DFT results

vdW-DF2 gives orthorhombic PbPd6Bi (Cmmm) (Cmmm site ordering) (remark: doubtful: it includes the strain energy of another functional's geometry) a total-energy difference E − E(ordered P4/mmm) of 0.135 meV atom⁻¹.
SOGGA gives cubic Pb7SnSe8 (Fm-3m) an average volume per atom of 27.7 Å3/atom.
DFT (PBEsol) gives rhombohedral TaNb5C6 (R3) (constrained to the TaNb5N6 lattice) a near-Fermi-level density of states (DOS, window half-width ≈ 0.4 eV) of 0.622 states/eV per atom.
SOGGA gives tetragonal PdAgSn (P4/nmm) an average volume per atom of 18.0 Å3/atom.
DFT (LDA) predicts that cubic HfCu4Zn (F-43m) (remark: doubtful: it includes the strain energy of another functional's geometry) has an E_form of -0.18 eV atom⁻¹.
HISS gives LaGa2 (P6/mmm) (+2% uniaxial strain along [1-100]) a min. optical phonon freq. at Γ (imag. as negative) of 70.86 cm-1.
rVV10 predicts that triclinic C28F14S2 (P-1) has a calculated minimum vertical band gap of 1.516 eV.
rSCAN predicts that cubic RhGa2 (Fm-3m) has an E_form of -0.51 eV atom⁻¹.
MS2 predicts that tetragonal In2GaN3 (P-4m2) (remark: doubtful: it includes the strain energy of another functional's geometry) has an E_form of -0.10 eV atom⁻¹.
PET-OMAD-S (machine-learned potential) predicts that tetragonal La2MoO6 (I-42m) (external pressure of 6 GPa) has an average volume per atom of 15.8 Å3/atom. Measurements on La2MoO6 (I-42m) at ambient pressure find a volume of 14.85 Å³/atom (diffraction).
EAM (force field) gives cubic triiron aluminide (Fm-3m) (-2% (111) biaxial strain) a strain energy of 9.758 meV atom⁻¹ and an average of the two in-plane principal stresses (tension taken as positive) of -6.396 GPa.
LDA+U predicts that cubic GdAu2Mg (Fm-3m) has a calculated bandgap energy of 0.00 eV.
GW (G0W0@r2SCAN) gives Ag2ZnGeSe4 (Pmn21) a calculated bandgap energy of 0.92 eV.
PET-MAD-S 1.6 (machine-learned potential) predicts that rhombohedral ScCuAl4Ge2 (R-3m) has an average volume per atom of 17.9 Å3/atom.
DFT (r2SCAN) predicts that orthorhombic HfTi2Fe3Rh3Ga3 (Imm2) has a near-Fermi-level density of states (DOS, window half-width ≈ 0.4 eV) of 0.257 states/eV per atom.
vdW-DF2 gives CdI2-type silicon disulfide (P-3m1) an average volume per atom of 20.3 Å3/atom. Experiment gives SiS2 (I-42d) a volume of 21.34 Å³/atom (diffraction).
DFT (PBEsol) predicts that orthorhombic Ba4Ga3Ge (Pmm2) has an average volume per atom of 33.0 Å3/atom.
HSE06+D3 predicts that orthorhombic silicon diselenide (Ibam) (+1.5% axial strain in the [100] direction) has an average volume per atom of 30.1 Å3/atom. When unstrained SiSe2 (Ibam) is measured, the volume is 28.28 Å³/atom (diffraction).
BEEF-vdW predicts that NiCu3Ru5 (Imm2) (+1% biaxial strain in the (001) plane) has a near-Fermi-level density of states (DOS, window half-width ≈ 0.2 eV) of 1.005 states/eV per atom.
MS2 gives tetragonal NbCo3Al2 (P4/mmm) (remark: doubtful: it includes the strain energy of another functional's geometry) an E_form of -0.47 eV atom⁻¹.
WC predicts that orthorhombic TlAuS2 (Cmcm) has a mh* (harmonic average over directions) of 1.121 m_0.
rev-vdW-DF2 predicts that monoclinic NbWCN (Pm) (-1.5% (001) biaxial strain, out-of-plane dimension fixed) has a near-Fermi-level density of states (DOS, window half-width ≈ 0.2 eV) of 0.290 states/eV per atom.
BEEF-vdW predicts that trigonal Ti3VS3Se5 (P3m1) has a net magnetic moment μ of 0.08 Bohr magnetons per atom.
hybrid DFT (HSE06) gives rhombohedral Cd3ZnSTe3 (R3m) a calculated minimum vertical band gap of 1.145 eV, a mh* (harmonic average over directions) of 0.252 m_0 and a median optical transition energy of 5.293 eV.